DFT results

Crystal, Space group, Case, Functional, Result, lab value
Li₃N₄, I4/mmm, -, r²SCAN, volume per atom 11 Å³ per atom, -
Li5Fe2Cr3O10, C2/m, -, PBE, magnetic moment 0.0 μ_B/atom, -
CsNaMn₂As₂, P4mm, -, HSE06, HSE06 band gap 1.14 eV, -
CrWN₂, Cmcm, -, r²SCAN, magnetic moment 0.0 μ_B/atom, -
MgTi2O4, P41212, -, r²SCAN, largest local moment 0.66 μ_B; J_s 0.00 T, -
CeScCo₄, F-43m, -, PBE, compression modulus 147 GPa, -
CoFe2O4, Imma, "double counting: following, kelvin: 600", "PBEsol+DMFT at 600 K, paramagnetic", band gap of the paramagnetic state from DMFT 4.0 eV; largest screened local moment along one axis from paramagnetic DMFT 4.7 μ_B; largest instantaneous local magnetic moment along one axis from DMFT 4.76 μ_B, -
FrFeF₄, P4/mmm, -, r²SCAN+U, theoretical band gap 3.6 eV, -
Rb₃Mn₂Br₇, P6₃, -, r²SCAN+U+rVV10, volume per atom 35 Å³ per atom, -
Ni2ScMoO6, P1, -, r²SCAN+U, ρ_calc 5.48 g/cm^3, -
HgMnCrF₆, P4₂/mmc, -, PBE, ρ_calc 5.21 g/cm^3; decomposition energy (negative if stable) 149 meV per atom; cohesive energy (E_coh) 3.80 eV per atom; density of states at the Fermi level 0.32 per eV per atom, -
Au₂CrO₆, C2/c, -, PBE, volume per atom 26 Å³ per atom, -
LuZnON, P3m1, -, r²SCAN, ΔE_f -1.9 eV per atom, -
LiYbSn, F-43m, -, PBE, volume per atom 25 Å³ per atom, -
YAs, P6₃/mmc, no spin, PBE, volume per atom 26 Å³ per atom, YAs (Fm-3m): volume 24.21 Å³/atom (diffraction)
MnRhPd, P4/nmm, -, r²SCAN, largest local moment 3.91 μ_B; J_s 0.00 T; abs(P(E_F)) 0.0 %; min(E_non-FM) − E_FM -170.5 meV per magnetic atom, -